Task: estimate the GGA-PBEsol result for MnFeSb (P4/nmm).
Answer: volume 15.3 Å3/atom

Task: estimate the PW91 result for D022 NbAl3 (I4/mmm) ([001] axis strained uniaxially by +1.2%).
Answer: volume 16.2 Å3/atom

Task: estimate the PET-OMat-S (machine-learned potential) result for rhombohedral Bi (R-3m).
Answer: volume 36.7 Å3/atom
When it is measured, the volume is 35.39 Å³/atom (diffraction).

Q: What does GGA-PBEsol give for HfZr2O6 (Immm)?
A: The volume is 10.7 Å3/atom.